| Crystal | Space group | System | Theory | Result | experiment |
|---|---|---|---|---|---|
| ordered Sn₀.₃Ge₀.₆Si₀.₁ | R3m, rhombohedral | under biaxial strain of -1% in the (0001) plane | DFT-PBEsol | lattice parameter a 4.146 Å; lattice parameter c 51.51 Å; ρ 5.327 g/cm3; average distance from each atom to its closest neighbor 2.505 Å; minimum distance from Si to its nearest neighbors 2.401 Å; longest Si–neighbour distance in the first coordination sphere 2.562 Å | - |
| ordered Sn₀.₅Si₀.₂₅Ge₀.₂₅O₂ | Pmmm, orthorhombic | - | DFT-PBEsol | lattice parameter a 3.006 Å; lattice parameter b 6.414 Å; lattice parameter c 6.536 Å; ρ 6.142 g/cm3; average distance from each atom to its closest neighbor 1.906 Å; minimum distance from Sn to its nearest neighbors 1.975 Å | - |
| alpha-NaH2N | Fddd | - | DFT-PBEsol | lattice parameter a 7.777 Å; lattice parameter b 9.018 Å; lattice parameter c 10.14 Å; ρ 1.457 g/cm3; average distance from each atom to its closest neighbor 1.381 Å; minimum distance from N to its nearest neighbors 1.035 Å | a = 8.949, b = 10.456, c = 8.061 Å (on the paper's own axes), density 1.39 g/cm³ (orthorhombic) |
| NiPt₂Co₂Fe₅ | P4/mmm, tetragonal | +2% [110] uniaxial strain | DFT-PBEsol | lattice parameter a 2.684 Å; lattice parameter c 16.67 Å; ρ 11.70 g/cm3; average distance from each atom to its closest neighbor 2.467 Å; minimum distance from Ni to its nearest neighbors 2.471 Å; longest Ni–neighbour distance in the first coordination sphere 2.684 Å | - |